{"formula": "PtPd2NiSi4", "sg": "Pm", "xc": "TPSS", "average DOS within approximately ±0.2 eV of the Fermi level [states/eV per atom]": 0.279}
{"formula": "ε-Fe2N-type W2C", "case": "-1.5% biaxial strain in the (0001) plane", "xc": "rSCAN", "average DOS within approximately ±0.2 eV of the Fermi level [states/eV per atom]": 0.558, "strain-induced change in total energy [meV atom⁻¹]": 9.084, "avg. in-plane stress (+ = tension) [GPa]": -7.739}
{"formula": "PtNi3", "sg": "P2/m", "case": "at 12 GPa", "xc": "PBEsol", "average DOS within approximately ±0.2 eV of the Fermi level [states/eV per atom]": 1.432, "average v_F [10⁵ m/s]": 2.695, "spin polarization near the Fermi level [%]": -47.56, "highest spin moment of any atom [μB]": 0.667}
{"formula": "tetragonal CrB", "sg": "I41/amd", "xc": "PBEsol", "average DOS within approximately ±0.2 eV of the Fermi level [states/eV per atom]": 0.519}
{"formula": "ZrWSiN", "sg": "R3m", "xc": "revPBE", "average DOS within approximately ±0.2 eV of the Fermi level [states/eV per atom]": 0.610, "average v_F [10⁵ m/s]": 3.540}
{"formula": "ordered PtSi0.25Ge0.75", "sg": "Pm", "xc": "PBEsol", "average DOS within approximately ±0.2 eV of the Fermi level [states/eV per atom]": 0.258}
{"formula": "NbTi2MoN4", "sg": "P4/mmm", "case": "at 8 GPa", "xc": "PBE", "average DOS within approximately ±0.2 eV of the Fermi level [states/eV per atom]": 0.521}
{"formula": "Au", "sg": "Fm-3m", "xc": "WC", "average DOS within approximately ±0.2 eV of the Fermi level [states/eV per atom]": 0.279, "average v_F [10⁵ m/s]": 13.67, "Hill-averaged shear modulus G_H [GPa]": 26.20, "E_VRH [GPa]": 74.69, "C11 [GPa]": 180.8, "C12 [GPa]": 159.6, "experiment": "shear modulus 27.6 GPa, Young's modulus 78 GPa (isotropic), C11 186 GPa (single crystal, 298 K, adiabatic), C12 161 GPa"}
{"formula": "ordered Si0.5Ge0.5", "sg": "Iba2", "case": "+3.6% biaxial strain in the (001) plane, other dimensions held", "xc": "PBE", "average DOS within approximately ±0.2 eV of the Fermi level [states/eV per atom]": 0.119}
{"formula": "GeGaSbTe4", "case": "isolated sheet", "xc": "PBE", "average DOS within approximately ±0.2 eV of the Fermi level [states/eV per atom]": 0.392}
{"formula": "Ge2SbScO5", "sg": "P3m1", "xc": "LAK", "average DOS within approximately ±0.2 eV of the Fermi level [states/eV per atom]": 0.187}
{"formula": "CdHgSbF", "sg": "P-6m2", "case": "on the lattice of CdHgAsF", "xc": "revTPSS", "average DOS within approximately ±0.2 eV of the Fermi level [states/eV per atom]": 0.143}
{"formula": "Ta3Se2S4", "case": "sheet", "xc": "PBEsol", "average DOS within approximately ±0.2 eV of the Fermi level [states/eV per atom]": 0.764}
{"formula": "WC-type NbN", "case": "-0.8% biaxial strain in the (0001) plane", "xc": "PBE", "average DOS within approximately ±0.2 eV of the Fermi level [states/eV per atom]": 0.108, "strain-induced change in total energy [meV atom⁻¹]": 3.306, "avg. in-plane stress (+ = tension) [GPa]": -6.021}
{"formula": "CoIrSi2", "sg": "P4/mmm", "xc": "RPBE", "average DOS within approximately ±0.2 eV of the Fermi level [states/eV per atom]": 0.694, "average v_F [10⁵ m/s]": 3.494}
{"formula": "ZnSiSb2", "sg": "P4/mmm", "xc": "PBE", "remark": "doubtful", "average DOS within approximately ±0.2 eV of the Fermi level [states/eV per atom]": 0.484}